Calculated properties

According to GGA-PBEsol, the (010) surface of Hf2Mo3Si4 (P21/c) (6.7 Å film) has a density of states within about 0.2 eV of the Fermi level of 0.560 states/eV per atom.
According to HSE, an Ag dopant on an Au site (next to 12 Au) in NiAu3 (P4/mmm, no. 123) (substituted fraction x = 1/24) has a density of states within about 0.4 eV of the Fermi level of 0.407 states/eV per atom.
According to r²SCAN, the (100) surface of copper indium disulfide (Pnma, no. 62) (19.2 Å thin film) has an electron affinity of 4.96 eV. In experiments on CuInS2 (chalcopyrite, I-42d), the electron affinity is 4.04 eV.
According to r²SCAN, Sc6SbS4 (P21/m) has a density of states within about 0.4 eV of the Fermi level of 0.586 states/eV per atom.
At the TPSS level, Ge3C5 (Cm, no. 8) (remark: doubtful: the cell and its end members may not have kept one structure) shows an energy of mixing from Ge and C in the P63/mmc structure of 687.4 meV/atom.
At the MACE-MPA-0 (machine-learned potential) level, a neutral interstitial Li atom in Ag2TcI6 (R-3, no. 148) (36-atom host supercell, chemical potentials taken from the elemental phases) (remark: doubtful: it includes the strain energy of another functional's geometry) shows a formation energy of -1.56 eV.
According to r²SCAN, the (10-11) surface of titanium monoaluminide (R-3m, no. 166) (10.0 Å thin film) has a computed band gap of 0.00 eV. In experiments on bulk TiAl (P4/mmm), the band gap is 0 eV (metallic, no gap).
At the LDA level, Co7PdNi2 (P3m1, no. 156) (remark: doubtful: it includes the strain energy of another functional's geometry) shows a formation energy of 0.09 eV per atom.
According to HSE, a Sb dopant on an As site in La4Ge2As (I-42d, no. 122) (substituted fraction x = 1/4) has a density of states within about 0.4 eV of the Fermi level of 0.631 states/eV per atom.
According to r²SCAN+D3(BJ)-ATM, the (100) surface of SrRuZnP (P4/nmm, no. 129) (11.8 Å thin film) has a work function of 3.52 eV.
According to rVV10, SrInSn4 (Immm) has a computed band gap of 0.00 eV.
According to MS-B86bl, CoCuAl2 (Cmme, no. 67) has a formation energy of -0.41 eV per atom.
According to PET-OMAD-S (machine-learned potential), a W dopant on a Zr site in AlB2-type zirconium boride (P6/mmm, no. 191) (substituted fraction x = 1/8) has a substitution energy of 2.38 eV.
At the GGA-PBEsol level, CrCo3Rh5 (Imm2, no. 44) (remark: doubtful) shows a density of states within about 0.4 eV of the Fermi level of 1.274 states/eV per atom, a spin polarisation near the Fermi level of -19.63 %, a largest spin moment on one atom of 1.208 μB and an energy of mixing from CrRh8 and CrCo8 in the I4/mmm structure of 29.85 meV/atom.
According to LDA, In substituting for Al (next to 6 Al, 3 Co, 2 Ni and 3 Rh) in RhCoNiAl3 (P3m1) (5.56% In) (remark: doubtful) has a net spin moment of the cell of 0.005 μB.
According to GGA-PBEsol, a Mn dopant on a Mo site in Zr3MoSi2 (Pmc2_1, no. 26) (substituted fraction x = 1/4) has a density of states within about 0.4 eV of the Fermi level of 0.749 states/eV per atom, a spin polarisation near the Fermi level of -0.42 %, a net spin moment of the cell of 1.35 μB and a largest spin moment on one atom of 2.575 μB.
At the AM05 level, the (110) surface of Y3RhPd2InSn2 (Amm2) (7.1 Å film) shows a density of states within about 0.2 eV of the Fermi level of 0.543 states/eV per atom.
At the HSE level, Na2SeS (P6_3mc, no. 186) shows a computed band gap of 1.88 eV.
At the vdW-DF-cx level, the (101) surface of La2Pt2Au (P4/mbm, no. 127) (12.1 Å thin film) (remark: doubtful) shows a density of states within about 0.2 eV of the Fermi level of 0.592 states/eV per atom.
According to r²SCAN+D3(BJ), an ultrathin sheet of Hf3Zr2S5Se5 (Cm, no. 8) (2-layer) has a mean distance to the nearest neighbour of 2.580 Å, a height between the outermost atoms of 9.320 Å and a mean spacing of the layers of 6.080 Å.
According to SG4, a Cd dopant on a Ca site in CaMgY2 (P4mm, no. 99) (substituted fraction x = 1/8) has a substitution energy of -0.32 eV.
According to HSE12s+SOC, the (100) surface of AgSbS (Pnma) (18.5 Å film) has an electron affinity of 4.23 eV.
At the HSE level, a F dopant on an O site (4-fold site) in Na4MoN2O2 (P-1, no. 2) (substituted fraction x = 1/8) shows a substitution energy of 0.21 eV.
According to HSE, the neutral Se vacancy (site 2 of 6) in a sheet of SnPt3S2Se6 (36-atom supercell) (remark: doubtful) has a computed widest gap near the Fermi level of 0.935 eV and a computed gap between filled and empty levels of 0.935 eV.
At the HSE level, an ultrathin sheet of MoTlOCl4 (C2, no. 5) (2-layer) shows a largest spin moment on one atom of 0.867 μB.
At the r²SCAN level, the (100) surface of Y4ScSb5 (I4/m, no. 87) (9.6 Å thin film) shows an ionization energy of 4.21 eV.
According to GGA-PBEsol, the (11-20) surface of KLi2AsBr6 (R-3, no. 148) (10.0 Å thin film) has a mean distance to the nearest neighbour of 2.615 Å, a distance between the film's outermost nuclei of 9.197 Å and a shortest distance between two atoms of 2.453 Å.
According to HSE, a Ga dopant on a Cd site in Ag2CdSiSe3Te (Cm, no. 8) (substituted fraction x = 1/4) (remark: doubtful: it includes the strain energy of another functional's geometry) has a substitution energy of 1.13 eV.
According to BEEF-vdW, the neutral Sn vacancy (site 2 of 2) in ZrTiSn2Se8 (P3m1, no. 156) (48-atom supercell) (remark: doubtful: the moment doesn't fit the electron count, so bands are partly filled on this k-mesh) has a net spin moment of the cell of 2.454 μB and a largest spin moment on one atom of 0.246 μB.
According to HSE, the (100) surface of LaPdSn2 (Cmcm) (11.2 Å film) has a density of states within about 0.2 eV of the Fermi level of 0.517 states/eV per atom.
According to r²SCAN, the (11-20) surface of NaBC (P63/mmc) (7.0 Å film) has an ionization energy of 3.08 eV.
At the r²SCAN level, a Cu dopant on a Pd site in SrPd4In (F-43m, no. 216) (substituted fraction x = 1/16) shows a substitution energy of 0.29 eV.